Simulation summary

Within r2SCAN meta-GGA, wurtzite lanthanum nitride is found to have a V/N of 21.9 Å³ per atom. Measurements on LaN (Fm-3m) find a volume of 18.62 Å³/atom (diffraction). silver chromium disulfide (AgCrS<sub>2</sub>) [R3m] was studied in r²SCAN+rVV10, where its V/N equals 18.1 Å³ per atom. Measurements on it find a volume of 18.11 Å³/atom (diffraction). Hf<sub>2</sub>Pd<sub>3</sub>AgIn<sub>2</sub> [P-4m2] was studied in r2SCAN meta-GGA, where its V/N equals 17.9 Å³ per atom. Ra<sub>2</sub>Pd<sub>2</sub>Ag [Immm] was studied in DFT (PBE), where its V/N equals 29.1 Å³ per atom. HfBi<sub>2</sub> [I4/mcm] was studied in r2SCAN meta-GGA, where its V/N equals 26.3 Å³ per atom. Ir<sub>3</sub>Pd<sub>3</sub>Pt<sub>4</sub>H<sub>2</sub> [P-4m2] was studied in DFT (PBEsol), where its V/N equals 12.7 Å³ per atom. Within r²SCAN+rVV10, LaCuGeTe<sub>2</sub>Se [Cmcm] is found to have a V/N of 25.2 Å³ per atom. Within r²SCAN+rVV10, Cd<sub>2</sub>GeTe<sub>4</sub> [I-42m] is found to have a V/N of 34.4 Å³ per atom. Within r²SCAN+D4, yttrium oxybromide (YOBr) [R-3m] is found to have a V/N of 21.0 Å³ per atom. Within r²SCAN+D4, LiAuC2 [P-6m2] is found to have a V/N of 15.8 Å³ per atom. Within r²SCAN+rVV10, CuHg<sub>2</sub>SbF<sub>6</sub> [P-31m] is found to have a V/N of 14.6 Å³ per atom. SrCu2Ga2 [I4/mmm] was studied in r2SCAN meta-GGA, where its V/N equals 19.0 Å³ per atom. Within r2SCAN meta-GGA, LuMnC<sub>2</sub> [Pnma] is found to have a V/N of 11.2 Å³ per atom. Within r²SCAN+rVV10, Mg<sub>2</sub>ScTaO<sub>6</sub> [R3] is found to have a V/N of 10.9 Å³ per atom. TiMoGeB<sub>2</sub> [P3m1] was studied in r2SCAN meta-GGA, where its V/N equals 11.5 Å³ per atom. Within r2SCAN meta-GGA, ScSiB<sub>3</sub>O<sub>8</sub> [Pna2<sub>1</sub>] is found to have a V/N of 8.9 Å³ per atom. LiCu<sub>9</sub>Zn<sub>7</sub>Al<sub>2</sub> [R3m] was studied in r2SCAN meta-GGA, where its V/N equals 12.6 Å³ per atom. NaSnP [P6<sub>3</sub>mc] was studied in r2SCAN meta-GGA, where its V/N equals 26.3 Å³ per atom. Within DFT (PBEsol), HfZr2 [P6/mmm] is found to have a V/N of 21.8 Å³ per atom. zinc bromide (ZnBr<sub>2</sub>) [R-3m] was studied in r²SCAN+D4, where its V/N equals 25.4 Å³ per atom. As measured, ZnBr2 (I41/acd) has a volume of 29.42 Å³/atom (diffraction). Sr<sub>2</sub>YCu<sub>3</sub>O<sub>7</sub> [Pmmm] was studied in r2SCAN meta-GGA, where its V/N equals 12.4 Å³ per atom. RbSrSb [P4/nmm] was studied in r²SCAN+rVV10, where its V/N equals 45.0 Å³ per atom. Within r2SCAN meta-GGA, A15 Mo<sub>3</sub>Ga [Pm-3n] is found to have a V/N of 15.1 Å³ per atom. In experiments on it, the volume is 15.06 Å³/atom (65 K, diffraction). Within r2SCAN meta-GGA, AlBS<sub>4</sub> [C2/m] is found to have a V/N of 16.7 Å³ per atom. Within r2SCAN meta-GGA, SrMgZn4P4 [C2/m] is found to have a V/N of 19.0 Å³ per atom. Within r²SCAN+rVV10, AgInSiTe<sub>4</sub> [I-4] is found to have a V/N of 31.6 Å³ per atom. Li<sub>8</sub>Ca<sub>3</sub>MgF<sub>16</sub> [P4mm] was studied in r2SCAN meta-GGA, where its V/N equals 10.2 Å³ per atom. Within r2SCAN meta-GGA, PtZnSi [F-43m] is found to have a V/N of 16.3 Å³ per atom. nisbite (nickel diantimonide) was studied in r2SCAN meta-GGA, where its V/N equals 21.1 Å³ per atom. Experiment gives it a volume of 20.95 Å³/atom (diffraction). CeCu2In [Fm-3m] was studied in DFT (PBE), where its V/N equals 19.3 Å³ per atom. Experiment gives CeCu2In (Fm-3m) a volume of 19.57 Å³/atom (diffraction). Within r2SCAN meta-GGA, K<sub>5</sub>Mo<sub>4</sub>O<sub>14</sub>F [C2/c] is found to have a V/N of 16.6 Å³ per atom. Experimentally, it has a volume of 16.63 Å³/atom (293 K, diffraction). Within r2SCAN meta-GGA, PbNbS2 [P-6m2] is found to have a V/N of 22.1 Å³ per atom.